Compound  Space group  Case  Method  Remark  Result  observed
monoclinic Al₃AsSb₂  Cm, monoclinic  neutral vacancy on the Al sublattice (VAl) (next to 1 As and 3 Sb), 30-atom host supercell  DFT (r2SCAN)  -  mean outward shift of the defect site's first shell of neighbours -0.200 Å; largest shift of a host atom 0.326 Å  -
PbSe  Cmcm  sheet, 2 layers  DFT (PBE)  -  ionization potential 4.41 eV  -
hexagonal WSe₂  P6₃/mmc, hexagonal  neutral Se antisite on the W site (SeW), -1.2% biaxial (0001) strain, 24-atom supercell, W-rich conditions  DFT-LDA  doubtful: it includes the strain energy of another functional's geometry  formation energy 5.94 eV  -
orthorhombic ordered Sn₀.₅Ge₀.₅S₀.₅Se₀.₅  Pmc2₁, orthorhombic  -  GLLB-SC  -  hole mass (harmonic mean over directions) 0.270 m_e  -
NiFe  Cmmm  (010) surface, 21.5 Å film  DFT (PBE)  -  density of states within about 0.2 eV of the Fermi level 0.812 states/eV per atom; spin polarisation near the Fermi level -64.01 %; largest spin moment on one atom 2.941 μB  -
monoclinic Fe₈CoNi₇  P2/m, monoclinic  Cu replacing Ni (CuNi) (site 4 of 5), 7.14% Cu substitution  DFT (PBEsol)  -  lattice constant a 4.303 Å; lattice constant b 4.953 Å; lattice constant c 8.218 Å; mean distance from the doped site to its 12 nearest neighbours 2.490 Å; change in volume per atom 0.382 %  -
Sr4Sb4BiP3  I4mm  -  LAK  -  density of states within about 0.4 eV of the Fermi level 0.219 states/eV per atom  -
orthorhombic Rb₂AgInBr₃Cl₃  Fmm2, orthorhombic  -  DFT (PBEsol)  -  mean distance from Cl to its 2 nearest neighbours 2.578 Å  -
rhombohedral Sr₃As₂O₈  R-3m, rhombohedral  Ge replacing As (GeAs), on 1 of 4 sublattice sites  r2SCAN+D3(BJ)  -  theoretical widest gap near the Fermi level 4.755 eV; theoretical gap between filled and empty levels 0.000 eV  -
6R-CaSi₂  R-3m, rhombohedral  (11-20) slab, t_film = 5.8 Å  PBE+D3  doubtful: it includes the strain energy of another functional's geometry  surface energy 1.00 J/m2  -
hexagonal SrAgAs  P6₃/mmc, hexagonal  (11-20) slab, t_film = 8.9 Å  PET-OMat-S+D3(BJ) (machine-learned potential)  -  surface energy 1.08 J/m2  -
monoclinic ordered Sn₀.₇₅Ge₀.₂₅S₂  P2/m, monoclinic  sheet, 2-layer-thick film  r2SCAN+D3(BJ)  -  ionization potential 6.91 eV  -
cubic SbNa₃  Fm-3m, cubic  -  DFT (PBE)  -  volume 26.6 Å³/atom  SbNa3 (P63/mmc): volume 29.48 Å³/atom (diffraction)
trigonal NiCu₂Al₃  P-3m1, trigonal  (10-10) slab, t_film = 7.1 Å  DFT (PBE)  -  density of states within about 0.2 eV of the Fermi level 0.363 states/eV per atom  -
L12 FePd₃  -  (111) slab, t_film = 4.4 Å  DFT (PBEsol)  -  magnetic moment 1.04 μB/atom  -
trigonal WSSe  P3m1, trigonal  sheet, 1-layer slab  PET-OMat-S+D3(BJ) (machine-learned potential)  -  cleavage energy 0.55 J/m2  -
cubic CsKMnH₆  F-43m, cubic  (110) slab, t_film = 6.0 Å  DFT (PBEsol)  -  ionization potential 4.99 eV  -
trigonal GaAl₂N₃  P3m1, trigonal  -  B3LYP  -  theoretical widest gap near the Fermi level 4.780 eV; theoretical gap between filled and empty levels 4.780 eV  GaAl2N3 (alloy, P63mc): band gap 4.87 eV (film, optical transmittance and reflectance)
trigonal ordered ZnSe₀.₅Te₀.₅  P3m1, trigonal  (11-20) slab, t_film = 6.2 Å  DFT (PBE)  -  ionization potential 5.61 eV  -
orthorhombic ZrTa₄C₅  Immm, orthorhombic  -  MACE-MPA-0 (machine-learned potential)  -  bulk modulus 360 GPa  -
tetragonal LaZnSbO  P4/nmm, tetragonal  (100) slab, t_film = 8.4 Å  optB88-vdW  doubtful: it includes the strain energy of another functional's geometry  surface energy 0.93 J/m2  -
TaC  P63mc  P substituting for C (site 1 of 2), 1 in 16  DFT (r2SCAN)  -  density of states within about 0.4 eV of the Fermi level 0.408 states/eV per atom  -
monoclinic Ga₃P₂As  Cm, monoclinic  neutral Li interstitial defect (Liᵢ), 36-atom host supercell, chemical potentials taken from the elemental phases  DFT (r2SCAN)  -  formation energy 0.68 eV  -
beta-Mn2V2O7  C2/m  (010) surface, 4.3 Å film  DFT-LDA  -  magnetic moment 0.91 μB/atom  -
rhombohedral ZrTaCN  R3m, rhombohedral  (11-20) slab, t_film = 4.8 Å  MS2  -  work function 3.64 eV  -
Na2ClBr  R-3m  (11-20) surface, 10.4 Å film  DFT (PBE)  -  theoretical smallest direct gap 3.827 eV  -
orthorhombic CoNiP₂  Pmma, orthorhombic  -  DFT (PBEsol)  -  density of states within about 0.4 eV of the Fermi level 0.543 states/eV per atom  -
orthorhombic ordered NiGe₀.₂₅Si₀.₇₅  Pmm2, orthorhombic  -  DFT (r2SCAN)  -  lattice constant a 3.143 Å; lattice constant b 6.393 Å; lattice constant c 4.690 Å  -
cubic Laves phase NaPt₂  -  neutral vacancy on the Na sublattice (VNa), 24-atom host supercell  DFT (PBE)  doubtful  density of states within about 0.4 eV of the Fermi level 0.516 states/eV per atom  -
rhombohedral PdNi  R-3m, rhombohedral  -  EAM (force field)  -  volume 13.2 Å³/atom  -
monoclinic ordered PtS₀.₅Se₁.₅  Pm, monoclinic  sheet, 1-layer slab  optB88-vdW  doubtful  electron affinity 4.35 eV  -
rhombohedral ordered In₀.₅Ga₀.₅S  R3m, rhombohedral  -  HSE06@PBE  -  theoretical band gap 1.63 eV  -